DFT results

tetragonal La2AsN in P4/nmm by r2SCAN -> shortest La–N distance 2.26 Å, shortest La–As distance 3.26 Å
triclinic C12H8AgAsF6N4S in P-1 by r2SCAN+rVV10 -> formation energy relative to the convex hull 248 meV atom⁻¹, cohesion energy 4.88 eV per atom, ρ 2.48 g/cm³
orthorhombic HfNiPd in Amm2 by r2SCAN -> bare intraband plasma frequency ħω_p 3.62 eV, minimum Drude plasma frequency over polarization directions 2.11 eV, lowest bulk plasmon energy 11.74 eV, solar absorptance at zero transmittance 48 %, daylight transmission at 10 nm thickness 23 %, energy width ΔE of the hyperbolic window 0.00 eV
orthorhombic LaZr4N6 in Cmcm by r2SCAN -> principal EFG component Vzz at the La site 9.22 ×10²¹ V/m², η of the EFG at La 0.40, absolute value of eQV_zz/h at the lanthanum nucleus 45.9 MHz, highest NQR transition frequency for La 9.68 MHz
Ni2AgZn9 in P4/mmm by r2SCAN -> avg. Bader vol. (Ni) 13.1 Å3, avg. Bader vol. (Ag) 17.5 Å3, avg. Bader vol. (Zn) 12.9 Å3
NiPd4In5 in P4/mmm by r2SCAN -> n(Ni 3d) per atom summed over filled states 9.0, occupied Ni 3d band centre relative to EF -1.66 eV, n(Pd 4d) per atom summed over filled states 9.4, occupied Pd 4d band centre relative to EF -3.37 eV, n(In 5s) per atom summed over filled states 1.0, occupied In 5s band centre relative to EF -6.80 eV
BaRuZnGa2 in P4/mmm by r2SCAN -> bulk elastic modulus 78 GPa
orthorhombic ZrTaP in Pnma by r2SCAN -> average Bader charge of Zr 1.35 e, average Bader charge of Ta 0.43 e, average Bader charge of P -1.78 e
rhombohedral Mg4SnGe in R-3m by r2SCAN -> bulk elastic modulus 50 GPa
orthorhombic Mo2C in Pbcn by r2SCAN -> avg. Bader vol. (Mo) 14.0 Å3, avg. Bader vol. (C) 9.2 Å3
Ca2Pd2Ga in C2/c by r2SCAN -> G 29.9 GPa, E-modulus 78.2 GPa, lateral contraction ratio ν 0.31, ρ 5.65 g/cm³, modulus of hydrostatic compression 67.4 GPa, universal anisotropic index 0.40
Sr3CaAg in Cm by r2SCAN -> atomic volume 44 Å³ per atom
triclinic C12H21NO in P-1 by HSE06 -> calculated minimum direct band gap 6.85 eV, calculated energy gap including spin-orbit interaction 6.83 eV
Pd3Pt4Ge in I4/mmm by r2SCAN -> energy width ΔE of the hyperbolic window 0.00 eV, interband ε2 averaged over 800–2500 nm 76
triclinic C10H6F4I2N2S in P-1 by r2SCAN+rVV10 shifted to the HSE06 gap -> threshold energy for direct absorption of 1 per micrometer 3.17 eV, calculated absorption onset energy minus bandgap 0.01 eV, threshold energy for direct absorption of 10 per micrometer 3.34 eV, linear absorption coefficient (direct transitions, 589 nm) 0.00 per μm, limiting efficiency of a 0.5-micrometre-thick solar cell based on the direct absorption spectrum 2.9 %
rhombohedral CaY2Ni9 in R-3m by r2SCAN -> net magnetization 0.2 μB per atom
orthorhombic BaB2S4 in Cccm by r2SCAN -> atomic volume 22 Å³ per atom; vs expt.: BaB2S4 (Cc): volume 20.99 Å³/atom (diffraction)
Li2CdGeBr6 in R3 by r2SCAN+rVV10 -> n(Cd 4d) per atom summed over filled states 10, barycentre of the filled part of the Cd 4d band referenced to the valence band edge Ev -7.79 eV, n(Ge 4s) per atom summed over filled states 2.0, barycentre of the filled part of the Ge 4s band referenced to the valence band edge Ev -5.93 eV, n(Ge 4p) per atom summed over filled states 1.6, n(Br 4p) per atom summed over filled states 5.5
orthorhombic La3AlGe in Fmmm by r2SCAN -> color coordinate L* 81, color coordinate a* -2, color parameter b* 1, C* 3
orthorhombic Rh2InGe in Pmmn by r2SCAN -> G 51.0 GPa, E-modulus 137 GPa, lateral contraction ratio ν 0.35, ρ 9.51 g/cm³, modulus of hydrostatic compression 148 GPa, universal anisotropic index 1.4
hexagonal Ti3SnB in P6_3/mmc by r2SCAN -> plasma energy ħω_p 2.64 eV, rms band velocity at the Fermi level 3.07 ×10⁵ m/s, bulk resistivity × electron mean free path 22.2 ×10⁻¹⁶ Ω m², minimum plasma frequency 2.23 eV, plasma frequency along the direction where it is highest 3.30 eV, resistivity × MFP along the best axis 14.0 ×10⁻¹⁶ Ω m²
monoclinic Na3Y2PuSe6 in C2/m by r2SCAN+rVV10 shifted to the HSE06 gap -> refractive index (589 nm, nearly ⊥ ab plane) 2.24, refractive index at 589 nm in a direction 36° from the a axis 2.42, refractive index at 589 nm in a direction 36° from the b axis 2.42
orthorhombic Pt6CuAl5 in Immm by r2SCAN -> formation energy per atom -0.9 eV per atom
MgCu2-type BaPt2 by r2SCAN (remark: metallic, and in good metals electrons carry most of the heat) -> κe (Wiedemann–Franz, 300 K) 25 W/m-K, ratio of bulk modulus to shear modulus 2.83, speed of longitudinal sound waves 3.52 km/s, transverse elastic wave velocity vt 1.73 km/s, mean sound velocity vm 1.94 km/s, Debye temperature TD 209 K, glass limit of κ_lat 0.51 W/m-K
monoclinic Fe2Pd6Pt in P2_1/c by r2SCAN -> net magnetization 1.0 μB per atom
RbHfF5 in Cmce by r2SCAN -> effective hole mass along the crystallographic c axis 17 m0, hole effective mass along b 20 m0
orthorhombic MgPdAg14 in Amm2 by r2SCAN -> principal EFG component Vzz at the Mg site -0.49 ×10²¹ V/m², η of the EFG at Mg 0.62, absolute value of eQV_zz/h at the magnesium nucleus 2.38 MHz, highest NQR transition frequency for Mg 0.670 MHz, principal EFG component Vzz at the Pd site 4.32 ×10²¹ V/m², η of the EFG at Pd 0.19
orthorhombic Ba3Ni2Sn7 in Cmmm by r2SCAN -> R at λ = 450 nm 57 %, R at λ = 550 nm 50 %, R at λ = 633 nm 50 %, R at λ = 650 nm 51 %
orthorhombic TbPtGe2 in Immm by r2SCAN -> 5d-projected local density of states at the Fermi level per eV per terbium atom 0.39, 5d-projected local density of states at the Fermi level per eV per platinum atom 0.15, 4s-projected local density of states at the Fermi level per eV per germanium atom 0.029, 4p-projected local density of states at the Fermi level per eV per germanium atom 0.19
orthorhombic Sr3CoTaO7 in Aea2 by r2SCAN+U -> shortest Co–O distance 1.86 Å, shortest Ta–O distance 1.90 Å, shortest Sr–O distance 2.33 Å
tetragonal Mg5Cu4Zn in P4/mmm by r2SCAN -> bulk elastic modulus 72 GPa
Sc6Zr2Ag in P-62m by r2SCAN -> m(Zr) 0.27 Bohr magnetons